MgZnSSe [P-4m2], +3% (001) biaxial strain
functional: r2SCAN+D4
volume per atom: 22.9 Å³ per atom

LuZnAsO [R-3m]
functional: MACE-MPA-0 (machine-learned potential)
incompressibility: 102 GPa

Hf₂TaIn [P4/mmm]
functional: GGA-PBEsol
volume per atom: 20.3 Å³ per atom

LaCoCd₅ [P4/mmm]
functional: GGA-PBEsol
density of states within about 0.2 eV of the Fermi energy: 1.011 states/eV per atom
spin polarisation near the Fermi level: -19.62 %
Voigt–Reuss–Hill shear modulus: 17.62 GPa
VRH Young's modulus: 48.35 GPa
elastic tensor component C11: 81.28 GPa
elastic tensor component C12: 48.15 GPa

wolframite-type NiMoO4 [P2/c]
functional: HSE12s
remark: not the ground state
net magnetic moment μ: 0.33 μB per atom

HfRhBi [F-43m]
functional: DFT-LDA
ΔHf: -0.67 eV/atom

LaInSe₂ [Pmn2₁]
functional: GGA-PBEsol
ΔHf: -1.36 eV/atom

W2SiC [Imm2]
functional: PET-MAD-S 1.6 (machine-learned potential)
volume per atom: 12.8 Å³ per atom

CsNaCdS₂ [P3m1]
functional: GGA-PBEsol
remark: doubtful
average electronic part of the relative permittivity: 4.880
κl,avg (300 K): 1.504 W/(m K)
κ_lat ⊥ c at room temperature: 1.537 W/(m K)
c-axis κ_lat at room temperature: 1.439 W/(m K)
mean phonon thermal conductivity κph at room temperature, excluding phonon-isotope scattering: 1.507 W/(m K)
zero-frequency electronic refractive index (directional average): 2.209

TaNb2MoCo2 [Fmm2]
functional: GGA-PBEsol
wavenumber of the lowest-lying optical phonon at the Brillouin zone centre (negative if imaginary): 120.6 1/cm
electron-phonon coupling constant λ: 0.518
electronic mean free path at room temperature: 2.511 nm

Zr2CO [R-3m], at 6 GPa
functional: r²SCAN
unit-cell edge length a: 3.254 Å
cell length c: 16.12 Å
theoretical density: 7.090 g/cm^3
average nearest-neighbor distance ⟨dNN⟩: 2.282 Å
min. Zr–1NN distance: 2.252 Å
maximum first-shell Zr–neighbour separation r_max: 2.370 Å

Co₂AgAl [P3m1], uniaxial [1-100] strain of +2%, laterally clamped
functional: HSE
density of states within about 0.2 eV of the Fermi energy: 0.188 states/eV per atom
spin polarisation near the Fermi level: 6.26 %
maximum local spin moment: 2.357 μ_B
energy relative to the unstrained structure: 3.089 meV per atom
axial stress under uniaxial loading (tensile positive): 3.468 GPa

MgCd₃Hg₂Se₆ [P3m1]
functional: r2SCAN+D3(BJ)-ATM+SOC
hole effective mass mh* harmonically averaged over directions: 0.130 m_e

AlB₃As₄ [R3m], at the lattice parameters of AlB₃P₄
functional: PET-MAD-S 1.6 (machine-learned potential)
remark: without LO-TO splitting
maximum zone-center phonon frequency (no LO-TO splitting): 794 1/cm

ordered Mg₀.₅Hg₀.₅Te [P3m1]
functional: MN15-L
calculated smallest direct gap: 0.610 eV

BaWF₆ [P312]
functional: r²SCAN
ΔHf: -3.05 eV/atom

ordered Mg₀.₅Cd₀.₅O [R3m]
functional: PBEsol+D3(BJ)
wavenumber of the lowest-lying optical phonon at the Brillouin zone centre (negative if imaginary): 77.98 1/cm

InGaAl₂P₄ [Amm2], -0.5% (001) biaxial strain
functional: HSEsol
calculated energy band gap: 2.00 eV

Zn₄GaSn [Pmmm]
functional: DFT-LDA
remark: doubtful: it includes the strain energy of another functional's geometry
ΔHf: 0.12 eV/atom

Sc₄ZrCu [P4/mmm]
functional: GGA-PBEsol
ΔHf: -0.07 eV/atom

Ga₂SeSTe [Cc]
functional: r²SCAN
total (electronic + ionic) dielectric constant: 8.6

YZn₂Ge [P4/mmm], +1.6% (001) biaxial strain
functional: HSE
wavenumber of the lowest-lying optical phonon at the Brillouin zone centre (negative if imaginary): 55.26 1/cm

W₃Se₂Te₄ [P-6m2], under uniaxial strain of -0.8% in the [0001] direction
functional: r2SCAN+rVV10
unit-cell edge length a: 3.453 Å
cell length c: 21.36 Å
theoretical density: 9.183 g/cm^3
average nearest-neighbor distance ⟨dNN⟩: 2.660 Å
min. Te–1NN distance: 2.708 Å
maximum first-shell Te–neighbour separation r_max: 2.708 Å

TaZr₂MoP₄ [Pmm2], at the lattice parameters of TaNb₂MoP₄
functional: r²SCAN
density of states within about 0.2 eV of the Fermi energy: 0.560 states/eV per atom

HfS [I41md]
functional: r²SCAN
volume per atom: 17.1 Å³ per atom

fluorite-type stannic oxide [Fm-3m]
functional: HSE
calculated energy band gap: 1.82 eV
experiment: SnO2 (rutile, P42/mnm): band gap 3.8 eV (powder, UV-vis-NIR diffuse reflectance)

BaCdF₄ [Cmc2₁]
functional: vdW-DF3-opt2
hole effective mass mh* harmonically averaged over directions: 1.964 m_e

ZrPd4Pt4 [Cm]
functional: r²SCAN
volume per atom: 15.5 Å³ per atom

Cu₂HgTiS₄ [I-42m]
functional: N12
volume per atom: 19.8 Å³ per atom

Nb3CuAu2Zn6 [Cmmm]
functional: vdW-DF2
calculated energy band gap: 0.00 eV

Zn₂Pb₃S₃Se₂ [R-3m]
functional: PET-MAD-S 1.6 (machine-learned potential)
ΔHf: -0.62 eV/atom

BAs (boron arsenide) [Fm-3m]
functional: HSE
density of states within about 0.2 eV of the Fermi energy: 0.339 states/eV per atom
mean carrier speed at the Fermi energy: 13.94 10⁵ m/s